Calculated properties

crystal	symmetry	case	functional	remark	IP [eV]	observed
rutile (TiO$_2$)	-	(100) surface plane, 9.2 Å film	HSEsol	-	8.8	TiO2 (P42/mnm): ionisation energy = 7.57 eV (single crystal, (001) face, UPS work function plus XPS valence-band edge)
SiO$_2$	-	(10$\bar{1}$0)-cut slab, about 7 Å thick	revPBE	-	7.3	-
Sb2O3	Pccn	(001) surface, 10.8 Å film	PBEsol	-	5.3	-
Hf3ZrSe8	P2/m	sheet, 2 layers	rev-vdW-DF2	-	5.8	-
HfZrS$_2$Se$_2$	P2/m	free-standing 2D crystal, 2 layers	PBE0@PBE	-	6.6	-
Mg$_3$ZnO$_4$ (010) surface	C2/m	7.6 Å film	PBE+D3(BJ)	-	4.6	-
In$_2$TeSe	R3m	free-standing 2D crystal, 2 layers	LDA	doubtful	5.6	-
TiSnS$_4$	C2/m	free-standing 2D crystal, 1 layer	r2SCAN	-	6.7	-
Sb2SSeTe	P21/m	(010) surface, 8.1 Å film	HSEsol	-	5.5	-
Mg$_2$BrCl$_3$	C2/m	free-standing 2D crystal, 2 layers	PBE+D3(BJ)	-	7.8	-
wurtzite MgSe (11$\bar{2}$0) surface	P6$_3$mc	4.2 Å film	PBEsol+D3	-	6.4	-
Sb$_2$Se$_2$Te	R$\bar{3}$m	free-standing 2D crystal, 2 layers	PBE+D3(BJ)	-	5.1	-
ZrSn$_3$S$_8$	C2/m	free-standing 2D crystal, 1 layer	revTPSS	-	6.7	-
PbSe	Cmcm	free-standing 2D crystal, 2 layers	PBEsol	-	4.5	-
Mo$_4$S$_6$TeSe	-	free-standing 2D crystal	WC	doubtful	5.9	-
GaTe	-	free-standing 2D crystal	PBE	-	5.3	-
Ga2Al3As5	I-4m2	(100) surface, 4.1 Å film	PBE+D3(BJ)	-	5.4	-
Al2GaAs3	P3m1	(11-20) surface, 6.0 Å film	PBE	-	5.3	-
brucite MgH$_2$O$_2$	-	free-standing 2D crystal, 5 layers	PBEsol+D3	-	4.4	-
MgZnO$_2$ (100) surface	Pmn2$_1$	6.6 Å film	PBE+D3	-	5.9	-
Cd$_5$S$_4$Te (11$\bar{2}$0) surface	R3m	6.3 Å film	PBEsol	-	5.7	-
Sn$_3$CGe$_2$ (11$\bar{2}$0) surface	P3m1	8.3 Å film	PBE	-	4.3	-
SnHfO$_4$ (110) surface	I4$_1$md	9.7 Å film	PBE0@PBE	-	9.5	-
GeSi$_5$ (100) surface	Imm2	5.8 Å film, hydrogen-capped	HSE06	-	5.3	-